HSE06, on the structure from r²SCAN gives GdNbO4 (space group C2/c) an electronic contribution to the relative permittivity at the HSE06 level of 4.31. derived from AMSET without the carriers' screening of phonons (r²SCAN's bands fitted to HSE06's, with spin-orbit coupling), and from the phonons' Boltzmann equation (r²SCAN+rVV10) gives chalcopyrite InLiTe₂ a maximum p-type thermoelectric figure of merit at 300 K (calculated κL) of 0.0374. r²SCAN, for the best-conducting or the mean polarisation gives AuIrLa₂ (space group P2₁/m, no. 11) (remark: above a zero of ε1 at 1.49 eV that is too damped to count) a lowest plasmon energy ħω_p (highest-conductivity or averaged polarization) of 11.56 eV. r²SCAN gives Ga₃La₂Pt₄ (space group Cmce, no. 64) a room-temperature resistivity of 140.5 uOhm cm. Boltzmann equation in r²SCAN, with Rh's mass set to 25 predicts that GdRhTe (space group F4̄3m, no. 216) (temperature: 300, mass of: Rh, mass: 25.0) (remark: without scattering by spins) has an average lattice thermal conductivity at 300 K (BTE, r2SCAN) with the atomic mass of one element changed of 9.42 W m⁻¹ K⁻¹, a lattice thermal conductivity along the most conductive direction at 300 K (BTE, r2SCAN, atomic mass of one element changed) of 9.42 W m⁻¹ K⁻¹, a smallest principal component of the lattice thermal conductivity tensor at 300 K from the Boltzmann transport equation with r²SCAN and a modified mass for one element of 9.42 W m⁻¹ K⁻¹, a r2SCAN-BTE phonon thermal conductivity anisotropy factor (highest/lowest direction) at 300 K after changing the atomic mass of one element of 1.00, an isotopically pure average lattice thermal conductivity at 300 K (r2SCAN, BTE, one element's mass changed) of 9.57 W m⁻¹ K⁻¹ and a r2SCAN phonon thermal conductivity in the a direction at 300 K from Boltzmann transport theory with one element's mass artificially altered of 9.42 W m⁻¹ K⁻¹. r²SCAN gives Hf₂N₄Zr₃ (space group P3̄m1, no. 164) a net magnetization of 0.00 μB/atom. HSE06 gives Hf₃O₈Ti (space group P1̄, no. 2) a computed band gap of 4.59 eV. r²SCAN gives F₆GeNi (0001) (space group R3̄, no. 148) a surface energy σ of 0.67 J m-2. HSE06 gives KLuO₂ (space group R3̄m, no. 166) a computed band gap of 5.38 eV. r²SCAN+rVV10 predicts that BLiSi (space group F4̄3m, no. 216) has a calculated density of 2.46 g/cm³, an energy above the convex hull of competing phases of 29 meV atom⁻¹ and a cohesive energy per atom of 4.43 eV/atom. r²SCAN predicts that Ba₂CuS₃ (space group Immm, no. 71) has a ρph(300 K) along the best-conducting direction (r2SCAN, SOC-corrected where applicable) of 20.37 uOhm cm. r²SCAN+rVV10 gives AgCuMgSiTe₄ (space group I4̄, no. 82) a bulk elastic modulus of 51 GPa. r²SCAN predicts that Ga₃GeZr₄ (space group Pmm2, no. 25) has a calculated density of 7.03 g/cm³, an energy above the convex hull of competing phases of -1 meV atom⁻¹, a cohesive energy per atom of 5.18 eV/atom and a DOS at EF of 0.48 per eV per atom. r²SCAN gives Al₅Cu₃Sc₂ (001) (space group Cmc2₁, no. 36) a surface energy σ of 1.61 J m-2. phonons at Γ and the response to a field (r²SCAN+rVV10) gives CuGaSTe (space group Cc, no. 9) (temperature: 600, bands: hse06, carriers: electrons, doping: 19) an AMSET input static dielectric constant ε0 of 12.1 and an effective phonon energy for polar optical scattering of 32 meV. In experiments on CoSnTa (F-43m), the thermal conductivity is 5.7 W/(m K) (300 K, less the electrons' part). r²SCAN predicts that half-Heusler CoSnTa (temperature: 300) has a r2SCAN BTE lattice thermal conductivity along c at 300 K of 23.20 W m⁻¹ K⁻¹.